| Formula | Symmetry | Theory | Calculated band gap [eV] | observed |
|---|---|---|---|---|
| Al<sub>16</sub>Li<sub>16</sub>S<sub>2</sub>Se<sub>37</sub>Zn<sub>8</sub> | P1, No. 1 | DFT (r2SCAN) | 2.74 | - |
| Al<sub>2</sub>S<sub>3</sub> | R-3c, No. 167 | HSE06+D3 | 3.42 | Al2S3 (P61): band gap 4.1 eV |
| SrLaAlO4 | P42/nmc | hybrid DFT (HSE06) | 4.72 | - |
| P<sub>2</sub>Zn | P4<sub>1</sub>2<sub>1</sub>2, No. 92 | DD-r2SCANH with spin-orbit coupling | 2.17 | band gap 2.21 eV (optical spectra) |